| Formula | Symmetry | Case | Theory | Remark | Theoretical VBM–CBM gap [eV] | measured |
|---|---|---|---|---|---|---|
| InAl7N5AsP2 | #6 | +2% uniaxial strain along [010] | AM05 | - | 0.00 | - |
| ZrS3 | P21/m | +1% uniaxial strain along [100] | DFT (LDA) | - | 0.85 | unstrained ZrS3 (monoclinic, P21/m): optical gap = 2.17 eV (single crystal, optical transmission) |
| Ba2ScTaO6 | #12 | - | mBJ | - | 4.30 | Ba2ScTaO6 (Fm-3m): band gap = 4.66 eV (powder, diffuse reflectance) |
| ZrVW4 | F-43m | - | DFT-HSE06 | - | 0.00 | - |
| LiRh6Si4 | P-6m2 | - | r2SCAN+SOC | - | 0.00 | - |
| Ir2ZnGa | P4/mmm | on the lattice of Ir2ZnAl | HISS+SOC | - | 0.00 | - |
| Ba2Sb | I4/mmm | -1.5% uniaxial strain along [110] | DFT-HSE06 | - | 0.00 | - |
| SrNi2Si2N | I4/mmm | - | DFT-HSE06 | - | 0.00 | - |
| ScZr2Al | #123 | - | vdW-DF-cx | - | 0.00 | - |
| VNi2Ga | #225 | - | DFT-PBEsol | - | 0.00 | - |
| InGa5B2Sb8 | #160 | -3% uniaxial strain along [11-20], other dimensions held | DFT (LDA) | - | 0.00 | - |
| BaCrNiAs2 | I-4m2 | at 16 GPa | DFT-HSE06 | doubtful | 0.00 | - |